- ordered ZnTe₀.₁₂₅Se₀.₂₅S₀.₆₂₅ [P4̄]: r²SCAN atomic volume 21 Å³ per atom
- Ta3Re2CoSi2B [P-62m]: r²SCAN atomic volume 14 Å³ per atom
- ZrTi₄N [C2/c]: r²SCAN atomic volume 16 Å³ per atom
- YHf₈Ga₃ [P4/mmm]: r²SCAN atomic volume 20 Å³ per atom
- Ti₂PtBe [Pmmn]: r²SCAN atomic volume 14 Å³ per atom
- D022 niobium trialuminide [I4/mmm]: r²SCAN atomic volume 16 Å³ per atom
- Zn8TeSe7 [F-43m]: r²SCAN atomic volume 23 Å³ per atom
- Ta₂V₃Ge [P6₃/mmc]: r²SCAN atomic volume 15 Å³ per atom
- Bi₃Re₂O₉ [C2/m]: r²SCAN atomic volume 13 Å³ per atom
- Zr₄W₂GaB₁₀ [P6̄m2]: r²SCAN atomic volume 11 Å³ per atom
- ScTi₃V₄W₄B₈C₄ [Pmm2]: r²SCAN atomic volume 10 Å³ per atom
- Nb2SiS [Pmm2]: r²SCAN atomic volume 16 Å³ per atom
- ZrB3 [R-3m]: r²SCAN atomic volume 11 Å³ per atom
- Ti3In [Pm-3m]: r²SCAN atomic volume 19 Å³ per atom
- CsMgNbO₄ [F4̄3m]: r²SCAN atomic volume 23 Å³ per atom
- sodium lanthanum oxide (NaLaO₂) [I4₁/amd]: r²SCAN atomic volume 16 Å³ per atom
- Zn2SiO4 [I-42m]: r²SCAN atomic volume 12 Å³ per atom [expt.: Zn2SiO4 (R-3): volume 12.46 Å³/atom (diffraction)]
- Zn₂Cr₇Se₃S₆ [P3̄1m]: r²SCAN atomic volume 17 Å³ per atom
- ordered Mg₀.₅Zn₀.₅Te₀.₁₂₅S₀.₈₇₅ [F4̄3m]: r²SCAN atomic volume 22 Å³ per atom
- ThHf₆ZrO₁₆ [P4̄2m]: r²SCAN atomic volume 15 Å³ per atom
- ordered CdSn₀.₅Ge₀.₅N₂ [I4̄]: r²SCAN atomic volume 14 Å³ per atom
- In₃ClF₂ [P2₁/m]: r2SCAN+rVV10 atomic volume 22 Å³ per atom
- ZrReSi [P-62m]: r²SCAN atomic volume 16 Å³ per atom
- HfTa₂B₂ [P4/mbm]: r²SCAN atomic volume 13 Å³ per atom